First-principles data

Formula, Symmetry, System, Method, Remark, Highest Γ-point phonon frequency [cm-1], measured
ordered In0.5Al0.25Ga0.25P0.75As0.25, Cm, "biaxial ε∥ = +0.5%, (010) plane", r²SCAN, without LO-TO splitting, 396, -
ordered KAuSe1.5S0.5, Amm2, -, PET-OMat-S (machine-learned potential), without LO-TO splitting, 298, -
Pt3Rh, Pm-3m, -, PBEsol, without LO-TO splitting, 210, -
PbTe, P63/mmc, -, HSE06, without LO-TO splitting, 101, "PbTe (rock salt, Fm-3m): highest zone-centre phonon 18 cm⁻¹ (5 K, optical spectroscopy)"
V2In, I4/mmm, -, PET-OMat-S (machine-learned potential), without LO-TO splitting, 287, -
SrVF6, R-3m, on the lattice of BaVF6, HSE06, without LO-TO splitting, 613, -
ZrNiSi, Pnma, -, r²SCAN, without LO-TO splitting, 399, -
SnGe4Se4Te, R3m, +0.75% biaxial strain in the (0001) plane, SevenNet-l3i5 (machine-learned potential), without LO-TO splitting, 194, -
Ca4TeSeF4, Cmmm, "biaxial ε∥ = +1%, (001) plane", PBEsol, without LO-TO splitting, 371, -
SrCaNCl, P-6m2, -, r²SCAN+D4, without LO-TO splitting, 493, -
ordered Ga0.4Al0.6As, Cm, "-2.4% strain along [100], no Poisson relaxation", SevenNet-0 (machine-learned potential), without LO-TO splitting, 327, -
In3Ga2N4As, R3m, -, r²SCAN, without LO-TO splitting, 658, -
Ta4Cr3, P6/mmm, uniaxial strain ε = +2.4% along [0001], HSE06, without LO-TO splitting, 317, -
BaIrNiCu, R3m, "+1.6% biaxial strain in (0001), no Poisson relaxation", PBEsol, without LO-TO splitting, 226, -
tetragonal AgInS2, -, uniaxial strain ε = +1% along [100], PBEsol, without LO-TO splitting, 311, -
MoGeO2, C2/m, "-3% biaxial strain in (010), no Poisson relaxation", HSE06, doubtful; without LO-TO splitting, 637, -